When ZnCdNi₄O₈ [No. 216] is calculated with LDA, the atomic volume is 9.9 Å³ per atom.
Experimentally, ZrSiO4 (I41/amd) has a volume of 10.99 Å³/atom (diffraction). We ran rigid-ion Morse (force field) on ZrSiO₄ [No. 26] and found that its atomic volume is 17.5 Å³ per atom.